{"formula": "baddeleyite-type HfO2", "measured": "formation enthalpy -1113 kJ/mol (monoclinic, 298 K)", "xc": "r2SCAN+D4", "E_form [eV/atom]": -3.9}
{"formula": "jeppeite (K2Ti6O13)", "xc": "revPBE", "E_form [eV/atom]": -2.8}
{"formula": "tetragonal Zn3P2S8", "sg": "P-4n2, tetragonal", "xc": "revPBE", "E_form [eV/atom]": -0.4}
{"formula": "eta-TiNi3", "sg": "P63/mmc", "measured": "formation enthalpy -138.8 kJ/mol (298 K)", "xc": "DFT-r2SCAN", "E_form [eV/atom]": -0.5}
{"formula": "tetragonal HfAu2", "sg": "I4/mmm, tetragonal", "xc": "optB88-vdW", "E_form [eV/atom]": -0.6}
{"formula": "orthorhombic FeOCl", "sg": "Pmmn, orthorhombic", "measured": "formation enthalpy -1.43 eV/atom (298 K)", "xc": "DFT-PBEsol", "E_form [eV/atom]": -1.0}
{"formula": "α-Bi2O2(SeO3)", "measured": "formation enthalpy -902.5 kJ/mol (298.15 K, determinations scatter widely, none recommended, solution calorimetry)", "xc": "r2SCAN0", "E_form [eV/atom]": -1.1}
{"formula": "Ga4SnSe7", "sg": "Pc", "xc": "DFT-HSE06", "E_form [eV/atom]": -0.7}
{"formula": "monoclinic Rb5Li6B11O22", "sg": "C2, monoclinic", "xc": "revPBE", "E_form [eV/atom]": -2.2}
{"formula": "tetragonal ZnTa2O6", "sg": "P42/mnm, tetragonal", "xc": "DFT-r2SCAN", "E_form [eV/atom]": -2.8}
{"formula": "monoclinic NaH3Se2O6", "sg": "P21/c, monoclinic", "measured": "formation enthalpy -1316.6 kJ/mol (single crystal, 298.15 K, solution/reaction calorimetry)", "xc": "rev-vdW-DF2", "E_form [eV/atom]": -1.1}
{"formula": "FeSiO3", "sg": "Pbca", "measured": "formation enthalpy -1194 kJ/mol, or -2.4752 eV/atom (ferrosilite, 298 K)", "xc": "BLYP", "E_form [eV/atom]": -2.1}
{"formula": "C15 LaPt2", "sg": "Fd-3m, cubic", "xc": "rev-vdW-DF2", "E_form [eV/atom]": -1.1}
{"formula": "triclinic NbI5", "sg": "P-1, triclinic", "measured": "NbI5 (phase not stated): formation enthalpy -0.468 eV/atom (298 K)", "xc": "DFT-r2SCAN", "E_form [eV/atom]": -0.5}
{"formula": "tetragonal CoGa3", "sg": "P42/mnm, tetragonal", "case": "single point on the r2SCAN geometry", "measured": "formation enthalpy -117.6 kJ/mol (powder, 298 K, direct synthesis calorimetry)", "xc": "RPA", "remark": "from ferromagnetic hcp Co", "E_form [eV/atom]": -0.2}
{"formula": "orthorhombic CsGeB3O7", "sg": "Pna21, orthorhombic", "xc": "DFT-PBE", "E_form [eV/atom]": -2.2}
{"formula": "orthorhombic SrMgSnSe4", "sg": "Fdd2, orthorhombic", "xc": "DFT-r2SCAN", "E_form [eV/atom]": -1.3}
{"formula": "CrB-type NbB", "xc": "BEEF-vdW", "E_form [eV/atom]": -0.8}
{"formula": "O'3-NaNiO2", "sg": "C2/m, monoclinic", "xc": "revPBE+D3", "E_form [eV/atom]": -1.1}
{"formula": "tetragonal Na2Ti2As2O", "sg": "I4/mmm, tetragonal", "xc": "rVV10", "E_form [eV/atom]": -1.3}
{"formula": "monoclinic Ba2B6O9(OH)4", "sg": "P21, monoclinic", "xc": "DFT-HSE06", "E_form [eV/atom]": -2.4}
{"formula": "MoPt2-type VPt2", "measured": "formation enthalpy -111.6 kJ/mol (direct synthesis calorimetry at 1473 K)", "xc": "HSEsol", "E_form [eV/atom]": -0.7}
{"formula": "orthorhombic LaTe3", "sg": "Cmcm, orthorhombic", "xc": "r2SCAN, corrected for spin-orbit coupling", "E_form [eV/atom]": -1.2}
{"formula": "Na2MoO4", "sg": "Fd-3m", "measured": "formation enthalpy -364 kcal/mol, or -2.25 eV/atom (298 K)", "xc": "optB86b-vdW", "E_form [eV/atom]": -2.2}
{"formula": "monoclinic Cs2CO3", "sg": "P21/c, monoclinic", "measured": "formation enthalpy -1139.7 kJ/mol (298 K)", "xc": "HSE06+D3", "E_form [eV/atom]": -1.9}
{"formula": "NaAsSe2", "sg": "Pbca", "xc": "vdW-DF3-opt2", "E_form [eV/atom]": -0.5}
{"formula": "tetragonal LaCoGe3", "sg": "I4mm, tetragonal", "xc": "DFT-HSE06", "E_form [eV/atom]": -0.5}
{"formula": "monoclinic Pb5S2I6", "sg": "C2/m, monoclinic", "xc": "revPBE+D3", "E_form [eV/atom]": -0.6}
{"formula": "BaMn2Sb2", "sg": "I4/mmm", "xc": "SCAN", "E_form [eV/atom]": -0.7}
{"formula": "tetragonal ErAu2", "sg": "I4/mmm, tetragonal", "xc": "DFT (LDA)", "E_form [eV/atom]": -0.9}
{"formula": "rhombohedral AgAsSe2", "sg": "R-3m, rhombohedral", "measured": "AgAsSe2 (phase not stated): formation enthalpy -54.4 kJ/mol (298 K, EMF)", "xc": "DFT (LDA)", "E_form [eV/atom]": -0.1}
{"formula": "triclinic Tl4Nb2S11", "sg": "P-1, triclinic", "xc": "DFT-r2SCAN", "E_form [eV/atom]": -0.7}